Calculated properties

Within r2SCAN, substitutional vanadium on the Cr site in Cu₂CoCrO₄ (#12) (substituted fraction x = 1/4) is found to have a calculated width of the largest electronic gap close to EF of 0.663 eV and a calculated energy of the lowest unoccupied state relative to the highest occupied state of 0.663 eV.

Within HSE06, substitutional Sc on the Te site in α-TeO₂ (#92) (substituted fraction x = 1/16) is found to have a calculated width of the largest electronic gap close to EF of 3.613 eV, a calculated energy of the lowest unoccupied state relative to the highest occupied state of 0.000 eV, a net μ_spin per cell of 1 μ_B and a largest atomic spin magnetic moment of 0.101 μ_B. Experimentally, undoped TeO2 (P41212) has a band gap of 3.58 eV (powder, 295 K, diffuse reflectance).